Compound & Symmetry & Theory & Remark & Result & experiment \\
\hline
Sc4B3Bi & P3m1 & DFT-r2SCAN & - & maximum local moment m$_{max}$ 0.36 μ_B; μ_0M_s 0.00 T; absolute value of the spin polarization at E$_F$ 0.00 %; ferromagnetic stabilization energy relative to the lowest competing magnetic order -24 meV per magnetic atom & - \\
NaFeI$_4$ & No. 82 & r2SCAN+U+rVV10 & - & maximum local moment m$_{max}$ 3.84 μ_B; μ_0M_s 0.00 T; ferromagnetic stabilization energy relative to the lowest competing magnetic order -8 meV per magnetic atom & - \\
Fe$_2$BeSi & No. 139 & DFT-r2SCAN & - & maximum local moment m$_{max}$ 1.56 μ_B; μ_0M_s 0.00 T; absolute value of the spin polarization at E$_F$ 0.00 %; ferromagnetic stabilization energy relative to the lowest competing magnetic order -32.8 meV per magnetic atom & - \\
InV$_3$O$_8$ & No. 5 & r2SCAN+U & - & maximum local moment m$_{max}$ 1.48 μ_B; μ_0M_s 0.00 T; ferromagnetic stabilization energy relative to the lowest competing magnetic order -5 meV per magnetic atom & - \\
CaSc2Si2 & Pnma & DFT-r2SCAN & the magnetic order is undecided & maximum local moment m$_{max}$ 0.05 μ_B; μ_0M_s 0.03 T; absolute value of the spin polarization at E$_F$ 50 % & - \\
LiCu$_2$FeAl$_2$O$_6$ & No. 166 & r2SCAN+U & - & maximum local moment m$_{max}$ 3.94 μ_B; μ_0M_s 0.00 T; ferromagnetic stabilization energy relative to the lowest competing magnetic order -3 meV per magnetic atom & - \\
Na2Mn3SiO6 & P31m & r2SCAN+U & - & maximum local moment m$_{max}$ 4.02 μ_B; μ_0M_s 0.00 T; ferromagnetic stabilization energy relative to the lowest competing magnetic order -77 meV per magnetic atom & - \\
TaMoSe$_4$ & No. 59 & r2SCAN+rVV10 & - & maximum local moment m$_{max}$ 0.35 μ_B; μ_0M_s 0.00 T; ferromagnetic stabilization energy relative to the lowest competing magnetic order -25.9 meV per magnetic atom & - \\
inverse Heusler Ti$_2$MnAl & - & DFT-r2SCAN & - & maximum local moment m$_{max}$ 3.46 μ_B; μ_0M_s 0.00 T; absolute value of the spin polarization at E$_F$ 68 % & - \\
NbVMn$_4$ & No. 216 & DFT-r2SCAN & - & maximum local moment m$_{max}$ 2.63 μ_B; μ_0M_s 0.00 T; absolute value of the spin polarization at E$_F$ 0.00 % & - \\
La3Ga2P & Cmmm & SCAN & the magnetic order is undecided & maximum local moment m$_{max}$ 0.07 μ_B; μ_0M_s 0.03 T; absolute value of the spin polarization at E$_F$ 34 % & - \\
CeMnInCl6 & P42nm & r2SCAN+U & - & maximum local moment m$_{max}$ 4.52 μ_B; μ_0M_s 0.25 T; ferromagnetic stabilization energy relative to the lowest competing magnetic order 1 meV per magnetic atom & - \\
LaCmAu$_2$ & No. 62 & DFT-r2SCAN & - & maximum local moment m$_{max}$ 6.94 μ_B; μ_0M_s 0.00 T; absolute value of the spin polarization at E$_F$ 0.00 %; ferromagnetic stabilization energy relative to the lowest competing magnetic order -34 meV per magnetic atom & - \\
MgNi$_6$Ga & No. 123 & DFT-PBEsol & - & maximum local moment m$_{max}$ 0.38 μ_B; μ_0M_s 0.26 T; absolute value of the spin polarization at E$_F$ 58 %; ferromagnetic stabilization energy relative to the lowest competing magnetic order 12 meV per magnetic atom & - \\
Zr6MnRu3Ga2O2 & Imm2 & DFT-r2SCAN & - & maximum local moment m$_{max}$ 3.36 μ_B; μ_0M_s 0.00 T; absolute value of the spin polarization at E$_F$ 0.00 %; ferromagnetic stabilization energy relative to the lowest competing magnetic order -27 meV per magnetic atom & - \\
CsMo2Br7 & I41/amd & r2SCAN+U+rVV10 & - & maximum local moment m$_{max}$ 2.22 μ_B; μ_0M_s 0.00 T; ferromagnetic stabilization energy relative to the lowest competing magnetic order -27 meV per magnetic atom & - \\
MgTiTe & No. 156 & r2SCAN+rVV10 & - & maximum local moment m$_{max}$ 0.85 μ_B; μ_0M_s 0.03 T; absolute value of the spin polarization at E$_F$ 22 % & - \\
Y$_3$Si & No. 62 & DFT-r2SCAN & the magnetic order is undecided & maximum local moment m$_{max}$ 0.16 μ_B; μ_0M_s 0.11 T; absolute value of the spin polarization at E$_F$ 19 %; ferromagnetic stabilization energy relative to the lowest competing magnetic order 0.9 meV per magnetic atom & - \\
Mn$_7$Fe$_{16}$O$_{32}$ & No. 2 & r2SCAN+U & - & maximum local moment m$_{max}$ 4.11 μ_B; μ_0M_s 0.82 T; ferromagnetic stabilization energy relative to the lowest competing magnetic order -200.2 meV per magnetic atom & - \\
FeS & No. 119 & r2SCAN+rVV10 & - & maximum local moment m$_{max}$ 3.08 μ_B; μ_0M_s 0.00 T; ferromagnetic stabilization energy relative to the lowest competing magnetic order -264.7 meV per magnetic atom & FeS (hexagonal): ordered moment = 4 μB (for Fe, neutron diffraction) \\
MoMnSb$_2$ & No. 156 & r2SCAN+rVV10 & - & maximum local moment m$_{max}$ 3.97 μ_B; absolute value of the spin polarization at E$_F$ 7 % & - \\
Ca$_2$Co$_3$RuGa$_3$Ge & No. 25 & DFT-r2SCAN & - & maximum local moment m$_{max}$ 1.27 μ_B; μ_0M_s 0.00 T; absolute value of the spin polarization at E$_F$ 0.00 % & - \\
Li$_5$Fe$_3$(PO$_4$)$_4$ & No. 14 & r2SCAN+U & the magnetic order is undecided & maximum local moment m$_{max}$ 4.03 μ_B; μ_0M_s 0.20 T; ferromagnetic stabilization energy relative to the lowest competing magnetic order -5 meV per magnetic atom & - \\
Mo$_{13}$P$_3$N$_{12}$ & No. 189 & r2SCAN+rVV10 & - & maximum local moment m$_{max}$ 1.17 μ_B; μ_0M_s 0.00 T; absolute value of the spin polarization at E$_F$ 0.00 %; ferromagnetic stabilization energy relative to the lowest competing magnetic order -157.7 meV per magnetic atom & - \\
AlRuO3 & C2/m & DFT-r2SCAN & the magnetic order is undecided & maximum local moment m$_{max}$ 0.68 μ_B; μ_0M_s 0.00 T; ferromagnetic stabilization energy relative to the lowest competing magnetic order -1 meV per magnetic atom & - \\
Na$_2$NbSe$_3$ & No. 193 & r2SCAN+rVV10 & - & maximum local moment m$_{max}$ 0.69 μ_B; μ_0M_s 0.00 T; ferromagnetic stabilization energy relative to the lowest competing magnetic order -1 meV per magnetic atom & - \\
cubic perovskite SrFeO$_3$ & - & DFT-r2SCAN & - & maximum local moment m$_{max}$ 3.21 μ_B; μ_0M_s 0.82 T; absolute value of the spin polarization at E$_F$ 13 %; ferromagnetic stabilization energy relative to the lowest competing magnetic order 7 meV per magnetic atom & ordered moment = 2.7 μB (perovskite, for Fe, 77 K, helical spin structure), saturation moment per atom = 0.7 μB (in a saturating field, 4 K, pulsed-field magnetization along [111]) \\
MnF$_4$ & No. 109 & r2SCAN+U & - & maximum local moment m$_{max}$ 2.39 μ_B; μ_0M_s 0.61 T; ferromagnetic stabilization energy relative to the lowest competing magnetic order 1 meV per magnetic atom & - \\
MnAu$_2$Sn$_3$ & No. 115 & DFT-r2SCAN & - & maximum local moment m$_{max}$ 4.37 μ_B; μ_0M_s 0.38 T; absolute value of the spin polarization at E$_F$ 1 %; ferromagnetic stabilization energy relative to the lowest competing magnetic order 25 meV per magnetic atom & - \\
NaCaCrVO4 & P2/m & DFT-r2SCAN & - & maximum local moment m$_{max}$ 2.42 μ_B; μ_0M_s 0.00 T; ferromagnetic stabilization energy relative to the lowest competing magnetic order -112 meV per magnetic atom & - \\
Ni$_3$Mo$_2$N$_4$ & No. 10 & DFT-r2SCAN & - & maximum local moment m$_{max}$ 1.37 μ_B; μ_0M_s 0.14 T; absolute value of the spin polarization at E$_F$ 40 %; ferromagnetic stabilization energy relative to the lowest competing magnetic order -65 meV per magnetic atom & - \\
Co6InN3 & Pmmm & DFT-r2SCAN & - & maximum local moment m$_{max}$ 1.53 μ_B; μ_0M_s 0.24 T; absolute value of the spin polarization at E$_F$ 9 %; ferromagnetic stabilization energy relative to the lowest competing magnetic order -22 meV per magnetic atom & - \\